Calculated properties

Task: estimate the r²SCAN+U+rVV10 result for Cu(CO)(HF)(BF4) (P21/m).
Answer: formation enthalpy -1.98 eV atom⁻¹

Q: What does HSE06 give for (NO)(AsF6) (R3, No. 146)?
A: The theoretical Eg is 5.12 eV.

Task: estimate the r2SCAN result for NbRuSn (F-43m, No. 216).
Answer: volume per atom 19.8 Å3/atom

Q: What does HSE06 give for Ba4SrO5 (I4/mmm)?
A: The magnetic moment is 0.00 μB/atom.

Task: estimate the HSE06 result for SrGe4O9 (P321, No. 150).
Answer: volume per atom 12.8 Å3/atom
When it is measured, the volume is 12.60 Å³/atom (293 K, diffraction).

Task: estimate the r²SCAN+U result for Ni2FeF6 (P42/mnm).
Answer: formation enthalpy -2.38 eV atom⁻¹

Q: What does HSE06 give for RuSiSe (Pmn2_1, No. 31)?
A: The valence band complexity factor Nv*K* from HSE06 is 1.6, the mh* in the lightest direction (HSE06) is 0.26 m_e, the mh* in the heaviest direction (HSE06) is 0.90 m_e, the smallest HSE06 direct gap between the top two valence bands near the band edge is 0.03 eV, the assured valence-band Fermi surface complexity factor Nv*K* from HSE06 is 1.5 and the assured hole density-of-states effective mass (HSE06) is 0.56 m_e.

Q: What does r2SCAN give for the (120) surface of LaY3Rh3PtSbTe3 (Amm2) (remark: may be polar)?
A: The surface energy per unit area is 1.00 J/m².

Q: What does r2SCAN give for the (0001) face of BaAg9 (P-31m, No. 162)?
A: The vacuum work function is 1.90 eV.

Task: estimate the r2SCAN result for Pd2I3Br (P-4, No. 81).
Answer: magnetic moment 0.00 μB/atom

Task: estimate the r2SCAN result for Sc5CS4 (I4/m).
Answer: mass density 3.60 g/cm^3, E_hull (compound itself excluded from the hull) 23 meV per atom, cohesion energy 5.84 eV atom⁻¹ and D(EF) 0.44 per eV per atom

Q: What does r2SCAN give for Ba5Bi6O18 (R3m, No. 160)?
A: The magnetic moment is 0.00 μB/atom.

Q: What does r2SCAN give for YAgGe2Te4 (R3m)?
A: The theoretical Eg^dir is 1.41 eV.

Task: estimate the HSE06 result for MnRh2O4 (Fd-3m) (temperature: 300).
Answer: 4ph share of the total scattering rate of heat-carrying phonons at 300 K (HSE06 phonon BTE) 5.7 % and HSE06 BTE mean free path Λ50 at 50% thermal conductivity accumulation at 300 K 174.2 nm

Task: estimate the r2SCAN result for Ba3ScN3 (C2/m).
Answer: formation enthalpy -0.96 eV atom⁻¹

Task: estimate the r2SCAN result for Cs2MnWN4 (Cm).
Answer: mass density 6.12 g/cm^3, E_hull (compound itself excluded from the hull) 62 meV per atom, cohesion energy 4.50 eV atom⁻¹ and D(EF) 0.22 per eV per atom